Experimentally, unstrained ScSe (Fm-3m) has a volume of 20.09 Å³/atom (diffraction). DFT-PBEsol predicts that rock-salt ScSe [Fm-3m] (-0.75% biaxial strain in the (110) plane) has a volume per atom of 19.5 Å^3/atom.